DFT results

Q: What does GW (G0W0 from PBE) give for Ba3O2Se (P-3m1, No. 164)?
A: The calculated smallest direct gap is 3.062 eV.

Q: What does WC give for CoCu (P-6m2, No. 187) (-1% [11-20] uniaxial strain)?
A: The net magnetic moment is 0.8 μB/atom.

Task: estimate the LAK result for NbP (I41md, No. 109).
Answer: elastic constant C44 88.79 GPa, Poisson's ratio (Hill average) 0.260, longitudinal speed of sound in a polycrystal 7.160 km/s, transverse speed of sound in a polycrystal 4.078 km/s and elastic Debye temperature 529.5 K
Measurements on it find a C44 of 109 GPa (tetragonal non-centrosymmetric, single crystal, 77 K, ultrasound pulse-echo).

Task: estimate the PBEsol result for NaCl-type BaSe (remark: without LO-TO splitting).
Answer: highest zone-center phonon frequency 108 cm-1
As measured, it has a highest zone-centre phonon of 100 cm⁻¹ (infrared reflection TO mode).

Q: What does PBE give for HgZnSTe (R3m, No. 160) (+1% [11-20] uniaxial strain)?
A: The lattice constant c is 42.80 Å, the density is 6.280 g/cm³, the mean distance to the nearest neighbour is 2.567 Å, the shortest distance from Te to its first shell of neighbours is 2.666 Å, the longest distance from Te to its first shell of neighbours is 2.811 Å and the mean transverse strain is -0.349 %.

Task: estimate the B3LYP result for InGa3As2Sb2 (Cmm2, No. 35) (+2% equibiaxial strain in (001), other strain components zero).
Answer: calculated band gap 0.0 eV

Q: What does HSE06@PBE give for Ca2SeSO6 (Pmn21) (+2.4% biaxial strain in the (001) plane)?
A: The calculated smallest direct gap is 5.904 eV.

Task: estimate the HSEsol result for ordered Zr0.75Ti0.25O2 (Amm2, No. 38) (under an applied pressure of 4 GPa).
Answer: calculated band gap 4.3 eV